First-principles data

| Compound | Space group | System | Theory | Remark | Volume [A^3/atom] | experimental value |
|---|---|---|---|---|---|---|
| Cd4SSe2Te | P3m1 | - | Stillinger-Weber (force field) | - | 28.4 | - |
| 4H-BaRuO3 | - | - | SevenNet-l3i5 (machine-learned potential) | - | 14.1 | BaRuO3 (R-3m): volume 13.78 Å³/atom (diffraction) |
| InAlPAs | Pmm2 | at 0.5 GPa | PET-OMat-S+D3(BJ) (machine-learned potential) | - | 23.8 | - |
| TiNbO4 | Pmma | -1.5% uniaxial strain along [010] | MACE-MPA-0 (machine-learned potential) | - | 18.5 | - |
| Ca2RuO4 | Cmce | +0.75% uniaxial strain along [010] | PBEsol | - | 12.2 | unstrained Ca2RuO4 (Pbca): volume 12.69 Å³/atom (diffraction) |
| L12 FePd3 | Pm-3m | - | EAM (force field) | - | 14.0 | - |
| YbMg2SbBi | P3m1 | -0.75% uniaxial strain along [0001] | SevenNet-l3i5 (machine-learned potential) | - | 29.5 | - |
| La4LuSc3O12 | P-1 | - | r2SCAN | - | 13.7 | - |
| B2 IrAl | Pm-3m | -1% uniaxial strain along [111] | MACE-MPA-0 (machine-learned potential) | - | 13.6 | - |
| PtS2 | P-3m1 | -1% biaxial strain in the (0001) plane | PET-MAD-S 1.6+D3(BJ) (machine-learned potential) | doubtful: it relaxed to a cell whose proportions differ from the given one's by over 8% | 18.4 | unstrained PtS2 (P-3m1): volume 18.26 Å³/atom (diffraction) |
| Pb2SnSe3 | I4/mmm | - | PET-OMat-S (machine-learned potential) | - | 29.3 | - |
| TiVGeSi3 | C2 | - | PET-MAD-S 1.6 (machine-learned potential) | - | 13.6 | - |
| TaNbAl6 | C2/m | at 2 GPa | PBEsol | - | 15.4 | - |
| CdZnW2O8 | P2 | +0.8% uniaxial strain along [001] | PBE | - | 12.4 | - |
| SnTiTe4 | P-3m1 | - | rev-vdW-DF2 | - | 29.5 | - |
| CaPbTi2O6 | Pmm2 | - | SevenNet-0 (machine-learned potential) | doubtful: it relaxed to a cell whose proportions differ from the given one's by over 8% | 13.7 | - |
| PbZnTe2 | I4/mcm | at 8 GPa | PBEsol | - | 24.0 | - |
| Cu | Fm-3m | - | WC | - | 11.4 | volume 11.81 Å³/atom (diffraction) |
| alpha′-NaV2O5 | - | - | r2SCAN | - | 12.2 | volume 12.12 Å³/atom (diffraction) |
| FePtNi2 | P2/m | +2.25% biaxial strain in the (010) plane | PBEsol | - | 12.2 | - |
| CdSc2O4 | I-4 | at 4 GPa | PET-OMat-S+D3(BJ) (machine-learned potential) | - | 16.1 | - |
| MoPt2Si3 | Pmc21 | +1% uniaxial strain along [100] | PET-OMat-S (machine-learned potential) | - | 15.0 | unstrained MoPt2Si3 (Pmc21): volume 14.57 Å³/atom (293 K, diffraction) |
| rock-salt CsI | - | - | PBE | - | 60.5 | CsI (Pm-3m): volume 47.62 Å³/atom (diffraction) |
| L10 FeNi | P4/mmm | - | EAM (force field) | - | 11.3 | volume 11.49 Å³/atom (diffraction) |
| In3AlP3Sb | Amm2 | - | PET-OMat-S (machine-learned potential) | - | 22.1 | - |
| B2 TiCo | Pm-3m | -1.5% uniaxial strain along [111] | MEAM (force field) | - | 12.4 | - |
| HfIrSi | P-62m | - | PBEsol | - | 15.4 | - |
| GaSn | Imm2 | +1% biaxial strain in the (001) plane | SevenNet-l3i5 (machine-learned potential) | doubtful: it relaxed to a cell whose proportions differ from the given one's by over 8% | 24.0 | - |
| SiGe | Pm | - | PBEsol | - | 21.3 | - |
| Ge3SiC2 | P3m1 | at 2 GPa | LDA | - | 14.1 | - |
| LiAuCu | Imma | - | LDA | - | 15.1 | - |
| TiWSi4 | Amm2 | - | PET-MAD-S 1.6 (machine-learned potential) | - | 13.8 | - |